Formula, Space group, Theory, Remark, E_f [eV/atom], experiment
TaNbV4, F-43m, WC, doubtful: it includes the strain energy of another functional's geometry, -0.1, -
Ti₈Ge₇C, F4̄3m, GGA-PBEsol, -, 0.4, -
iron hemiboride, I4/mcm, GGA-PBEsol, -, -0.4, formation enthalpy -71 kJ/mol
RuCoNiSi6, P3m1, GGA-PBEsol, -, -0.5, -
ordered Zr₀.₂₅Ti₀.₇₅N, C2/m, DFT-LDA, doubtful: it includes the strain energy of another functional's geometry, -2.1, -
full-Heusler Co₂FeAl, -, r²SCAN+rVV10, doubtful: it includes the strain energy of another functional's geometry, -0.4, "Co2FeAl (alloy, Pm-3m): formation enthalpy -90 kJ/mol, or -0.2332 eV/atom (298 K, high-temperature direct synthesis calorimetry)"
Li₅VF₈, Cmmm, PBE+U, -, -3.2, -
Co₂Ni₃CuAl₆, Cm, GGA-PBE, -, -0.6, -
PbSi₅C₅Sn, Cm, MACE-MPA-0 (machine-learned potential), -, 0.3, -
MnZnTe₂, Cm, MACE-MPA-0 (machine-learned potential), -, -0.3, -
Pb₂BiTaO₆, P4/mmm, r²SCAN, doubtful: it includes the strain energy of another functional's geometry, -1.7, -
MnCu₄Zn, P6₃mc, GGA-PBE, -, 0.1, -
HfWSi₄, C2/m, GGA-PBE, -, -0.3, -
wurtzite lithium bromide, P6₃mc, r²SCAN, -, -1.8, "LiBr (NaCl type, Fm-3m): formation enthalpy -83.9 kcal/mol (298 K)"
GaSbTe₃, R3m, TPSS, doubtful: it includes the strain energy of another functional's geometry, -0.1, -
As₄P₃Cl₃, Pc, PET-OMAD-S+D3(BJ) (machine-learned potential), -, -0.1, -